Calculated properties

trigonal SnTi7B12Sb in P3m1
functional: r2SCAN
heat of formation: -0.95 eV per atom

monoclinic Sb2SiO5 in P21
functional: r2SCAN
heat of formation: -1.96 eV per atom

MgWN2 in R3m
functional: r2SCAN
heat of formation: -1.04 eV per atom

TaBe2 in Fd-3m
functional: r2SCAN
heat of formation: -0.22 eV per atom

orthorhombic barium mercury selenide (BaHgSe2) in Cmc21
functional: r2SCAN+rVV10
heat of formation: -1.34 eV per atom

trigonal Nb9C3P5SBr in P3m1
functional: r2SCAN+D4
heat of formation: -1.00 eV per atom

tetragonal intermetallic KTa14Nb8Bi4 in P4/mmm
functional: r2SCAN
heat of formation: -0.05 eV per atom

Mg2TaBO6 in Pnma
functional: r2SCAN
heat of formation: -3.00 eV per atom

CuInMo2O8 in C2/m
functional: r2SCAN
heat of formation: -1.84 eV per atom

orthorhombic RuSn2SrBa3O10 in Cmc21
functional: r2SCAN
heat of formation: -2.34 eV per atom

monoclinic calcium magnesium nitride (Ca7Mg2N6) in C2/m
functional: r2SCAN+U
heat of formation: -0.91 eV per atom

TbNiZn in Pnma
functional: r2SCAN
heat of formation: -0.46 eV per atom

malanite (Pt2CuS4)
functional: r2SCAN
heat of formation: -0.40 eV per atom

tetragonal calcium cadmium selenide (CaCdSe2) in I41/amd
functional: r2SCAN+rVV10
heat of formation: -1.48 eV per atom

In2P3N7 in Cmc21
functional: r2SCAN
heat of formation: -0.24 eV per atom

tetragonal strontium titanate
functional: r2SCAN
heat of formation: -3.45 eV per atom
expt.: SrTiO3 (Pm-3m): formation enthalpy = -400.9 kcal/mol (298 K)

monoclinic zirconium titanium selenide (ZrTiSe4) in P2/m
functional: rev-vdW-DF2
heat of formation: -1.24 eV per atom

orthorhombic HfGd2Na2Si3O12 in Ibca
functional: r2SCAN
heat of formation: -3.19 eV per atom

monoclinic PdKRbTeO5 in P21/m
functional: r2SCAN
heat of formation: -1.33 eV per atom

rhombohedral intermetallic ScTi2Mo2Tc2 in R-3m
functional: r2SCAN
heat of formation: -0.28 eV per atom

rhombohedral WTeO6 in R-3
functional: r2SCAN+U+rVV10
heat of formation: -1.61 eV per atom

tetragonal intermetallic Ta2RhAu in P4/nmm
functional: r2SCAN
heat of formation: -0.28 eV per atom

tetragonal ScSiSe in P4/nmm
functional: r2SCAN
heat of formation: -1.13 eV per atom

monoclinic intermetallic Mo6Re in C2/m
functional: r2SCAN
heat of formation: 0.03 eV per atom

cubic intermetallic NiCuZnSn in F-43m
functional: r2SCAN
heat of formation: -0.02 eV per atom

Pt8Pb in I4/mmm
functional: r2SCAN
heat of formation: -0.01 eV per atom

triclinic SnSc7PtBi7Sr16O48 in P-1
functional: r2SCANh
heat of formation: -2.60 eV per atom

tetragonal intermetallic HfAl in P4/mmm
functional: r2SCAN
heat of formation: -0.39 eV per atom
expt.: HfAl (Cmcm): formation enthalpy = -79.79 kJ/mol (direct synthesis calorimetry)

cubic tungsten iron germanide (WFeGe) in F-43m
functional: r2SCAN+rVV10
heat of formation: 0.03 eV per atom

triclinic W2BiSe3SBr2Cl in P-1
functional: r2SCAN
heat of formation: -0.77 eV per atom

orthorhombic ZrThCu2N2Se2 in Pmma
functional: HSE06
heat of formation: -1.28 eV per atom

willemite (zinc silicate)
functional: r2SCAN
heat of formation: -2.26 eV per atom
expt.: formation enthalpy = -1643 kJ/mol (298 K, Kubaschewski's thermochemical tables)